DFT results

Task: estimate the DFT-r2SCAN result for the (061) surface of TmMn<sub>4</sub>Si<sub>2</sub> [Cmmm].
Answer: electron work function 3.8 eV

Task: estimate the DFT-r2SCAN result for Y<sub>3</sub>Sc<sub>2</sub>Sb<sub>3</sub> [P6<sub>3</sub>/mcm].
Answer: N(E<sub>F</sub>) divided by the mean N(E) on the emptier side 1.15 and average electronic DOS on the emptier side of E<sub>F</sub> 0.51 per eV per atom

Q: What does DFT-r2SCAN give for Y3Cu [Pnma]?
A: The maximum magnetic moment on an individual atom is 0.07 μ_B, the magnetization is 0.07 T, the magnitude of the spin polarisation of the Fermi-level density of states is 5 % and the E(lowest non-FM order) − E(FM) is 6 meV per magnetic atom.

Task: estimate the DFT-r2SCAN result for Sc<sub>3</sub>CdN [Pm-3m].
Answer: average volume per atom 18 Å³/atom

Q: What does r2SCAN+DMFT at 600 K with a fixed double counting give for ThFe<sub>3</sub>Al<sub>2</sub> [Cmmm]?
A: The share of the density of states projected onto magnetic ions at the poorer gap edge in dynamical mean-field theory (0 if there is no gap or a wide band sets it) is 0.00 %.

Q: What does r2SCAN+rVV10 give for C2H6SeSCl2 [Cm]?
A: The average volume per atom is 14 Å³/atom.

Task: estimate the DFT-r2SCAN result for SrNi<sub>2</sub>Ge<sub>2</sub> [I4/mmm].
Answer: enthalpy of formation -0.5 eV/atom

Task: estimate the DFT-r2SCAN result for HfTiAs [Pnma].
Answer: theoretical band-gap energy 0.0 eV

Q: What does r2SCAN+rVV10 give for C<sub>6</sub>H<sub>3</sub>N<sub>2</sub>SBr [P-1]?
A: The average volume per atom is 13 Å³/atom.
In experiments on it, the volume is 13.04 Å³/atom (293 K, diffraction).

Task: estimate the DFT-r2SCAN result for Sr2Ru3O8 [C2/m].
Answer: density 5.60 g cm⁻³, formation energy ΔE<sub>cp</sub> relative to the most competing phases 39 meV per atom and cohesive energy of the solid 5.29 eV/atom

Task: estimate the r2SCAN+rVV10 result for Na<sub>2</sub>PdP<sub>2</sub>O<sub>7</sub> [C2/c].
Answer: density 3.58 g cm⁻³ and cohesive energy of the solid 4.95 eV/atom

Q: What does DFT-r2SCAN give for V<sub>2</sub>PtC [P6<sub>3</sub>/mmc]?
A: The net magnetic moment μ is 0.0 μ_B/atom.

Q: What does DFT-r2SCAN give for Na<sub>2</sub>HgGeSe<sub>4</sub> [I-4]?
A: The average volume per atom is 29 Å³/atom.

Q: What does DFT-r2SCAN give for the (11-1) surface of Ti<sub>4</sub>CN [P2<sub>1</sub>/c]?
A: The electron work function is 3.5 eV.

Q: What does DFT-r2SCAN give for the (111) surface of C15 ZrW<sub>2</sub>?
A: The electron work function is 3.0 eV.

Task: estimate the DFT-r2SCAN result for DyNiZn [Pnma].
Answer: density 9.17 g cm⁻³, formation energy ΔE<sub>cp</sub> relative to the most competing phases -9 meV per atom and density of states at the Fermi energy 0.54 per eV per atom

Q: What does r2SCAN+U give for karrooite (MgTi2O5) [Cmcm]?
A: The bulk modulus B is 177 GPa.
Experiment gives it a bulk modulus of 167 GPa (single crystal, high-pressure single-crystal X-ray diffraction to 8 GPa).

Task: estimate the r2SCAN+rVV10 result for the (010) surface of InAsS<sub>3</sub> [Cmc2<sub>1</sub>].
Answer: surface energy 0.1 J/m²

Task: estimate the DFT-r2SCAN result for Ba<sub>6</sub>ZrO<sub>8</sub> [Fm-3m].
Answer: net magnetic moment μ 0.0 μ_B/atom

Q: What does DFT-r2SCAN give for the (210) surface of ordered In<sub>0.5</sub>Al<sub>0.5</sub>N [Pna2<sub>1</sub>]?
A: The surface energy is 1.9 J/m².

Q: What does r2SCAN+rVV10 give for SbAsTe3 [C2/m]?
A: The density is 6.12 g cm⁻³, the formation energy ΔE<sub>cp</sub> relative to the most competing phases is 16 meV per atom and the cohesive energy of the solid is 2.73 eV/atom.

Task: estimate the r2SCAN+U result for CaCoSi<sub>2</sub>O<sub>6</sub> pyroxene.
Answer: maximum magnetic moment on an individual atom 2.63 μ_B, magnetization 0.00 T and E(lowest non-FM order) − E(FM) -2 meV per magnetic atom
In the lab, it shows an ordered moment of 3.3 μB (for Co, give or take 0.15, by neutron diffraction, on a powder).

Q: What does DFT-r2SCAN give for Li8La4TiNb7O28 [Pm]?
A: The average volume per atom is 12 Å³/atom.

Q: What does DFT-r2SCAN give for FeCo<sub>5</sub>Ga<sub>2</sub> [I4/mmm]?
A: The average volume per atom is 12 Å³/atom.

Q: What does DFT-r2SCAN give for the (031) surface of strontium trisulfide [Aea2] (remark: may be polar)?
A: The surface energy is 0.5 J/m².

Q: What does the RPA on the bulk modulus (on r2SCAN's orbitals) give for ordered Mg<sub>0.5</sub>Hg<sub>0.5</sub>Se [I-42d]?
A: The bulk modulus in the random-phase approximation is 52.2 GPa.

Q: What does r2SCAN+U give for Li2Ni3F8 [C2/m] (remark: the magnetic order is undecided)?
A: The maximum magnetic moment on an individual atom is 1.75 μ_B, the magnetization is 0.48 T and the E(lowest non-FM order) − E(FM) is 0.0 meV per magnetic atom.

Task: estimate the r2SCAN, quasi-harmonic to first order result for CaPdBi [Pnma].
Answer: α<sub>V</sub>/3 at 300 K (r2SCAN) 16.9 ×10⁻⁶ K⁻¹, average linear thermal expansion coefficient from 300 to 1000 K calculated with r2SCAN 17.4 ×10⁻⁶ K⁻¹, mode-averaged Grüneisen parameter at 300 K calculated with the r²SCAN functional 1.88 and constant-volume thermal pressure coefficient at 300 K from the r2SCAN functional 3.15 MPa/K

Q: What does derived from DFT (r2SCAN) give for KLiZrS<sub>3</sub> [Cmcm]?
A: The E<sub>g</sub> (r2SCAN starting point of G0W0) is 1.67 eV.

Q: What does r2SCAN+U give for Co<sub>10</sub>Ge<sub>3</sub>O<sub>16</sub> [R-3m]?
A: The enthalpy of formation is -1.5 eV/atom.

Q: What does DFT-r2SCAN give for the (01-1) surface of Mn<sub>2</sub>Al<sub>13</sub> [P-1]?
A: The surface energy is 1.1 J/m².

Task: estimate the r2SCAN+rVV10 result for the (210) surface of orthorhombic ZnSnN2 [Pna21].
Answer: surface energy 1.9 J/m²